Formula  Symmetry  System  Method  Computed band gap [eV]  measured
ordered Mg0.25Zn0.75O  Pm-3m, no. 221  -  HSE06  2.7  Mg0.25Zn0.75O (alloy, P63mc): band gap 3.83 eV (film, optical absorption)
wolframite-type indium tantalate  -  -  HSE03  5.1  -
HfN (hafnium nitride)  P63/mmc, no. 194  (10-10) surface, t_film = 13.6 Å  PBEsol  0.0  bulk HfN (Fm-3m): band gap 0 eV (a metal, no gap)
GeSi2N4  P21/m  (010) surface, 7.4 Å film  GLLB-SC  2.6  -